Simulation summary

When theta-CuAl₂ is calculated with vdW-DF3-opt2, the bulk modulus is 100 GPa. In the lab, it shows a bulk modulus of 117 GPa (powder, equation of state fit). We ran QSGW on CsYHgSe₃ (space group Cmcm, No. 63) (cell and ions relaxed in r2SCAN+rVV10) and found that its calculated least direct gap is 3.27 eV. In the lab, it shows a band gap of 2.54 eV (orthorhombic, single crystal, (001) face, measured on (001) crystal face). We ran HSEsol on 1T-HfTe₂ and found that its Debye temperature is 170 K. When corundum-type V₂O₃ is calculated with revPBE, the bulk modulus is 195 GPa. In the lab, it shows a bulk modulus of 171 GPa (karelianite, isothermal, pressure derivative assumed 4, high-pressure XRD). When D022 TaAl₃ (space group I4/mmm, No. 139) is calculated with PBE, the lattice constant a is 3.858 Å and the lattice constant c is 8.566 Å. Experimentally, TaAl3 (I4/mmm) has a = 3.84, c = 8.56 Å (DO22). We ran r²SCAN+U on orthorhombic EuMnO₃ and found that its energy of formation is -2.73 eV per atom. When Cs2HgSe2 (space group Pbam) is calculated with revPBE, the lattice constant a is 8.846 Å, the lattice constant b is 10.830 Å and the lattice constant c is 5.033 Å. Experiment gives it a = 8.185, b = 10.33, c = 4.711 Å (100 K, diffraction, on the paper's own axes). We ran PBE+U on Mn₂O₃ (space group Pbca, No. 61) and found that its energy of formation is -1.95 eV per atom. Experimentally, it has a formation enthalpy of -958 kJ/mol (orthorhombic). We ran r²SCAN0 on rutile-type MnF₂ (lattice parameters and atomic positions from r2SCAN+U) and found that its calculated least direct gap is 6.11 eV. In experiments on MnF2 (P42/mnm), the band gap is 9.0 eV (rutile). We ran PBE+U on spinel Ag₂WO₄ and found that its energy of formation is -1.32 eV per atom. Experiment gives Ag2WO4 (phase not stated) a formation enthalpy of -221.2 kcal/mol (298 K). We ran SCAN on MnSn₂ (space group I4/mcm, No. 140) and found that its energy of formation is 0.01 eV per atom. Experimentally, MnSn2 (I4/mcm) has a formation enthalpy of -27.4 kJ/mol (tetragonal, 298 K). When skutterudite CoP₃ is calculated with MACE-MPA-0 (a learned potential that was trained on PBE), at its own relaxed structure and not DFT's, the volume is 14.5 Å³ per atom. Experimentally, it has a volume of 14.33 Å³/atom (diffraction). We ran r²SCAN+rVV10 on CsGdHgSe₃ (space group Cmcm, No. 63) and found that its spin moment of Gd is 6.99 μB. When Cs₂ZnSn₃Se₈ (space group P2₁2₁2₁, No. 19) is calculated with MS2, the lattice constant a is 7.905 Å, the lattice constant b is 13.094 Å and the lattice constant c is 18.656 Å. In experiments on Cs2ZnSn3Se8 (P212121), a = 7.815, b = 12.653, c = 18.375 Å (293 K, diffraction, on the paper's own axes). We ran RPBE on BiNbO₄ (space group Pnna, No. 52) and found that its electronic permittivity is 5.56. We ran B3LYP on fluorapatite (Ca₅(PO₄)₃F) and found that its volume is 12.8 Å³ per atom. When it is measured, the volume is 12.47 Å³/atom (diffraction). When KAg₂SbS₃ (space group P-1, No. 2) is calculated with rev-vdW-DF2, the energy of formation is -0.47 eV per atom. When half-Heusler TiCoSb is calculated with LAK, the spin moment of Ti is 0.00 μB and the spin moment of Co is 0.00 μB. We ran r²SCAN+rVV10 on olivine-type LiNiPO₄ and found that its spin moment of Ni is 1.67 μB. As measured, LiNiPO4 (Pnma) has an ordered moment of 2.2 μB (olivine, for Ni). When Ba2BiInS5 (space group Cmc21) is calculated with vdW-DF-cx, the volume is 26.6 Å³ per atom. In experiments on it, the volume is 27.36 Å³/atom (293 K, diffraction). When GdPdBi (space group F-43m) is calculated with RPBE, the volume is 26.8 Å³ per atom. We ran HSE06 on marcasite-type RuSb₂ and found that its Debye temperature is 386 K. In the lab, it shows a Debye temperature of 359 K (single crystal, calorimetric, specific heat). We ran PBEsol on CrB-type YSi (space group Cmcm, No. 63) and found that its energy of formation is -0.93 eV per atom. Experimentally, YSi (Cmcm) has a formation enthalpy of -135 kJ/mol (298 K). We ran r²SCAN+rVV10 on L21 Cu₂MnIn and found that its net moment is 1.00 μB per atom. When it is measured, the saturation moment per atom is 1 μB.